Calculated properties

1. NbSnS3Se (P3m1, No. 156): PBE+D3(BJ) density of states within about 0.4 eV of the Fermi level 0.378 states/eV per atom
2. (0 1 0)-oriented K2Au2GeSe4 surface (Fddd, No. 70), 14.0 Å thick film: WC electron affinity 3.60 eV
3. TiGeO4 (Cmmm), (010) surface, 16.3 Å film: PBE surface energy 0.83 J/m²
4. molysite (FeCl3) (R-3, No. 148): r²SCAN+rVV10 (remark: not the ground state) largest spin moment on one atom 3.990 μB; vs expt.: ordered moment 4.3 μB (for Fe, 4.2 K)
5. RhCoNiAl3 (Immm, No. 71): WC density of states within about 0.4 eV of the Fermi level 0.509 states/eV per atom, spin polarisation near the Fermi level 3.88 %, largest spin moment on one atom 0.514 μB
6. (11-20)-oriented GaAlAsSb surface (P3m1, No. 156), 6.3 Å thick film: PBEsol electron affinity 4.60 eV
7. HfSeTe (P3m1, No. 156): MACE-MPA-0 (machine-learned potential) (remark: doubtful: it includes the strain energy of another functional's geometry) formation energy -1.08 eV per atom
8. (1 0 0)-oriented ThBi2 surface (P4/nmm, No. 129), 4.5 Å thick film: PBEsol work function 4.67 eV
9. Al2PAs (R3m), (11-20) surface, 9.9 Å film: LDA ionization energy 5.49 eV
10. rock-salt ZnO: PBEsol (remark: doubtful) lattice constant a 4.274 Å; vs expt.: a = 4.275 Å (rocksalt, powder, 298 K, quenched to 1 bar, X-ray diffraction)
11. (11-20)-oriented MgGeN2 surface (P3m1, No. 156), 4.8 Å thick film: PBE+D3 electron affinity 4.27 eV
12. (0 1 0)-oriented AlNbO4 surface (Pnc2, No. 30), 4.6 Å thick film: r2SCAN (remark: doubtful: it includes the strain energy of another functional's geometry) surface energy 1.24 J/m²
13. trigonal Ge2Sb2Te5, neutral Te on the Sb site, 36-atom host supercell: rev-vdW-DF2 mean outward shift of the defect site's first shell of neighbours 0.037 Å, largest shift of a host atom 0.099 Å
14. (11-20)-oriented ordered Mg0.5Zn0.5O surface (P3m1, No. 156), 8.2 Å thick film: r2SCAN electron affinity 3.32 eV
15. rhombohedral LaCrO3, neutral Cr vacancy defect, 30-atom host supercell: PBE mean outward shift of the defect site's first shell of neighbours 0.154 Å, largest shift of a host atom 0.234 Å
16. Y3AlO6 (Cmc21): PBEsol volume 12.8 Å³ per atom
17. (1 1 0)-oriented FeNi3ZnAl3 surface (P4mm, No. 99), 4.1 Å thick film: PBE mean distance to the nearest neighbour 2.466 Å, distance between the film's outermost nuclei 2.550 Å, shortest distance between two atoms 2.438 Å
18. WSeS (C2/m, No. 12): HSE06@PBE calculated smallest direct gap 1.860 eV; vs expt.: WSeS (alloy, P63/mmc): optical gap 1.77 eV (1 layer, micro-photoluminescence peak)
19. Y2ScInN4 (I-4m2, No. 119), Si dopant on an In site, substitution level 1/4: PBEsol lattice constant a 4.723 Å, lattice constant c 9.363 Å, mean distance from the doped site to its 6 nearest neighbours 2.207 Å, change in volume per atom -0.881 %
20. Ge2Si (Pmn21, No. 31): HSE06 calculated smallest direct gap 1.146 eV
21. Ta4Si3C (Pm-3m, No. 221): MACE-MPA-0 (machine-learned potential) formation energy 0.02 eV per atom
22. TiSnO4 (I-4m2, No. 119): PBEsol lattice constant a 3.847 Å, lattice constant c 10.29 Å, density 5.027 g/cm³, mean distance to the nearest neighbour 1.985 Å, shortest distance between two atoms 1.974 Å
23. ordered Sc0.6Ga0.4N (I4/mmm, No. 139): PBEsol lattice constant a 3.111 Å, lattice constant c 21.93 Å, density 5.387 g/cm³, mean distance to the nearest neighbour 2.165 Å, shortest distance between two atoms 2.157 Å
24. (1 1 0)-oriented zinc-blende CdS surface, 10.3 Å thick film: PET-MAD-S 1.6 (machine-learned potential) surface energy 0.46 J/m²
25. MnAlGe, (001)-oriented slab, thickness ≈ 12 Å, Ga substituted for the outermost Al: PBEsol density of states within about 0.2 eV of the Fermi level 0.510 states/eV per atom, spin polarisation near the Fermi level -12.14 %, largest spin moment on one atom 2.072 μB
26. CdI2-type HfS2, two-dimensional (2D) nanosheet, 3-layer: r²SCAN+D3(BJ) mean distance to the nearest neighbour 2.535 Å, height between the outermost atoms 14.64 Å, mean spacing of the layers 5.888 Å
27. CSi7 (Amm2, No. 38), neutral Si vacancy defect (site 3 of 5), 32-atom host supercell: PBE density of states within about 0.4 eV of the Fermi level 0.227 states/eV per atom
28. (1 1 0)-oriented rock-salt ZrC surface, 6.7 Å thick film: PBE surface energy 3.11 J/m²; vs expt.: ZrC (Fm-3m): mean surface energy 0.9 J/m²
29. (0 1 0)-oriented GeSi2N4 surface (P21/m, No. 11), 7.4 Å thick film: PBEsol calculated band gap 1.07 eV
30. (0 1 0)-oriented Al4P2AsSb surface (Cm, No. 8), 4.1 Å thick film: PBE calculated smallest direct gap 2.064 eV
31. (1 1 1)-oriented fluorite-type PtAl2 surface (Fm-3m, No. 225), 6.8 Å thick film: PBE work function 4.18 eV
32. (11-20)-oriented ordered Cd0.5Zn0.5O surface (P3m1, No. 156), 6.7 Å thick film: r2SCAN electron affinity 4.64 eV